compound, symmetry, theory, result, lab value
Pb2BiVO6, Cmc21, r2SCAN, volume 16.5 Å³/atom, Pb2BiVO6 (Pc): volume 16.36 Å³/atom (diffraction)
intermetallic Zr3HgAl, Cmmm, PBEsol, energy of formation -0.33 eV/atom, -
cubic Ba3AsI3, -, r2SCAN+rVV10, energy of formation -1.83 eV/atom, -
LiSrIn2, P4/mmm, r2SCAN+rVV10, net moment 0.00 μB/atom, -
K4HgSb2, R-3m, HSE06, computed least direct gap 1.55 eV, -
SbCO2I3, R32, r2SCAN with spin-orbit coupling, band gap by r2SCAN with spin-orbit coupling 0.00 eV; topological band gap by r2SCAN 0.00 eV, -
MgBe2Cl6 (magnesium beryllium chloride), P21/c, r2SCAN+rVV10, density 2.27 g/cm³; energy above competing phases 35 meV/atom; cohesive energy 3.79 eV/atom, -
Ag2ZnGeSe4, I-4, HSE06, computed least direct gap 1.28 eV, -
intermetallic Rh2Pd2Be3Al, P4/mmm, r2SCAN, volume 11.5 Å³/atom, -
NbBeZnB2 (niobium beryllium zinc boride), I-4m2, r2SCAN, volume 9.8 Å³/atom, -
NaSbF4, P2/c, "HSE06, on the structure from r2SCAN", electronic permittivity in HSE06 2.07, -
Ca4Mn3O10 (calcium manganese oxide), Pbca, r2SCAN+U, computed least direct gap 1.55 eV, -
Cs2RbKBr4, R-3m, G₀W₀@r2SCAN (with r2SCAN's spin-orbit coupling added), computed least direct gap by G0W0 with spin-orbit coupling 7.16 eV; computed excess of the least direct gap over the band gap by G0W0 with spin-orbit coupling 0.00 eV, -
Ba6Rh2As (barium rhodium arsenide), P-31m, r2SCAN, density 4.22 g/cm³; cohesive energy 3.37 eV/atom; states at Fermi level 0.522 per eV per atom, -
Na2Te4O11, Imm2, r2SCAN, "electronic permittivity 4.16; lowest optical vibration 61 cm⁻¹; highest vibration at Γ, with the longitudinal shift 784 cm⁻¹; frequency of Na in step with its own copies 136 cm⁻¹", -
AcZnSnH (actinium zinc tin hydride), P3m1, r2SCAN, computed least direct gap 1.03 eV, -